[DFT-PBEsol] As2 K4 Zn1 (space group R-3m, rhombohedral), (11-20) slab, 11.4 Å film: mean distance to the closest neighbouring atom = 2.827 angstrom, extent of the slab's atomic coordinates along the surface normal = 8.627 angstrom, shortest interatomic distance d_min = 2.287 angstrom
[DFT-PBE] Al3 As2 In3 P3 Sb1 (space group Cm, monoclinic): formation energy per atom = -0.34 eV atom⁻¹
[DFT-PBE] ordered Sc0.875In0.125N (space group Cmmm, orthorhombic), Va_N^× center (site 4 of 4), 32-atom cell: average outward breathing displacement of the defect's nearest neighbours = 0.076 angstrom, greatest distance moved by any host atom = 0.109 angstrom
[DFT-PBEsol] CaSeO4 (space group I41/a): length of lattice vector a = 5.051 angstrom, lattice constant c = 11.60 angstrom, theoretical density = 4.108 g/cm³, mean distance to the closest neighbouring atom = 1.793 angstrom, shortest interatomic distance d_min = 1.666 angstrom [measured: a = 5.048, c = 11.664 Å (synchrotron X-ray powder diffraction), density 3.93 g/cm³ (tetragonal)]
[DFT-PBE] Cu5 W1 (space group P6_322, hexagonal): N(E) within ~0.4 eV of E_F = 0.651 states/eV per atom
[DFT (r2SCAN)] ε-Hf3N2, C_i^× center, 35-atom cell, N-rich (remark: doubtful: it includes the strain energy of another functional's geometry): E_form = -1.43 eV
[revPBE] Al1 Mn2 Sb1 (space group P2_1, monoclinic), (001) slab, 14.8 Å film: net spin moment = 1.31 μB/atom
[DFT-PBE] La2Ni2Pd2Zn3Ge3 (space group P-3m1) (remark: doubtful: it includes the strain energy of another functional's geometry): formation energy per atom = -0.49 eV atom⁻¹
[hybrid DFT (HSE06)] KMgBi, (100) film, about 7 Å thick (on the ordered crystal's own axes), with Tl for the outermost K: ionization potential (IP) = 4.65 eV
[DFT (r2SCAN)] ordered Hf0.5Zr0.5C (space group P-6m2, hexagonal), (11-20) slab, 8.3 Å film: vacuum work function = 3.53 eV
[DFT-PBEsol] ordered InP0.6As0.4 (space group I-4m2, tetragonal): θ_D^el = 269.0 K
[PET-OMat-S (machine-learned potential)] Ag3 Na1 S1 Sb4 Se7 (space group R3m, rhombohedral): Γ-point frequency of the computational cell's topmost phonon branch = 175.6 1/cm, ΔH_mix relative to Ag4Sb4Se7S (R3m) and Na4Sb4Se7S (R3m) = 9.382 meV/atom
[DFT (r2SCAN)] Zr2NbCN2 (space group Imm2), (010) surface, 6.8 Å film: surface energy per unit area = 1.51 J/m^2
[DFT (r2SCAN)] Ge1 O8 Si2 Sn1 (space group Pm, monoclinic): average electron effective mass = 0.36 m₀
[DFT-PBE] Bi1 In1 Se3, In_Bi^× center in a sheet, 35-atom cell, from the pure elements (remark: doubtful: it includes the strain energy of another functional's geometry): E_form = -0.39 eV
[DFT-PBE] hexagonal FeGe (space group P6/mmm), (10-10) surface, 10.0 Å film: net spin moment = 0.83 μB/atom
[PET-OMat-S+D3(BJ) (machine-learned potential)] Bi2 Sb4 Se6 Te3 (space group C2/m, monoclinic), free-standing 2D crystal, 1 layer: cleavage energy E_cl = 0.37 J/m^2
[DFT-PBEsol] wurtzite CdTe (space group P63mc): length of lattice vector a = 4.591 angstrom, lattice constant c = 7.529 angstrom, theoretical density = 5.799 g/cm³, mean distance to the closest neighbouring atom = 2.815 angstrom, average distance d_avg from Te to the 4 nearest atoms = 2.816 angstrom [measured: a = 4.57, c = 7.47 Å, density 5.9 g/cm³ (wurtzite, 300 K)]
[DFT-PBEsol] α-quartz SiO2 (space group P3221), (0001) surface, 9.2 Å film (remark: doubtful: it includes the strain energy of another functional's geometry): surface energy per unit area = 2.35 J/m^2 [measured: SiO2 (quartz, P3121): mean surface energy 0.78 J/m² (powder)]
[DFT-PBE] Al2 Ga1 In1 N4 (space group P-42m, tetragonal), Va_In^× center, 32-atom cell, from the pure elements: E_form = 5.38 eV
[WC] fcc Pd, (111) slab, 11.2 Å film (remark: doubtful: it includes the strain energy of another functional's geometry): surface energy per unit area = 1.70 J/m^2 [measured: Pd (fcc, Fm-3m): mean surface energy 2.1 J/m²]
[DFT-PBEsol] O2 Os1 (space group P4_2/mnm, tetragonal), Ta_Os center, 1 in 8: length of lattice vector a = 4.533 angstrom, lattice constant c = 3.151 angstrom, average nearest-neighbor distance at the 6-coordinate dopant site = 2.024 angstrom, ΔV_atom/V_atom = 1.403 %
[DFT (LDA)] Al2 Cu3 Ru3 (space group R-3m, rhombohedral), Ru_Cu^× center (next to 2 Cu and 6 Ru), 32-atom cell, from the pure elements: E_form = 0.63 eV
[hybrid DFT (HSE06)] ST12 Ge, (001) slab, 5.4 Å film, hydrogen-capped: EA = 3.13 eV
[DFT-PBEsol] As2 Ba1 O1 Ti2 (space group P4/mmm, tetragonal), As_Ti^× center, 24-atom cell: N(E) within ~0.4 eV of E_F = 0.543 states/eV per atom
[PBE0@PBE] rock salt KCl, (001) slab, 9.4 Å film: computed lowest direct band-gap energy E_dir = 6.987 eV [measured: bulk KCl (rock salt, Fm-3m): band gap 8.7 eV (mostly low-temperature values)]
[r²SCAN+SOC] Hf1 N3 Ti2 (space group P-3m1, trigonal), (10-10) slab, 10.6 Å film (remark: doubtful: it includes the strain energy of another functional's geometry): surface energy per unit area = 2.67 J/m^2
[DFT-PBEsol] Nb1 O4 Y1 (space group P2_1, monoclinic), (100) slab, 15.3 Å film: surface energy per unit area = 1.05 J/m^2
[DFT-PBEsol] ordered W0.6Mo0.4 (space group C2/m, monoclinic), (100) slab, 3.5 Å film: vacuum work function = 4.30 eV
[DFT-PBE] ordered NbAs0.5P0.5 (space group Cm, monoclinic), (010) slab, 8.5 Å film: surface energy per unit area = 2.41 J/m^2
[r²SCAN+D3(BJ)] WMoSe4 (space group C2/m), sheet, 1 layer: directional harmonic mean hole mass ⟨1/m_h*⟩⁻¹ = 0.507 m₀
[DFT-PBEsol] eta-W3Mn3C, Va_Mn^× center (12-fold site), 28-atom cell: N(E) within ~0.4 eV of E_F = 0.961 states/eV per atom, M_tot per cell = 0.002 μB, max. atomic spin moment m_s = 0.002 μB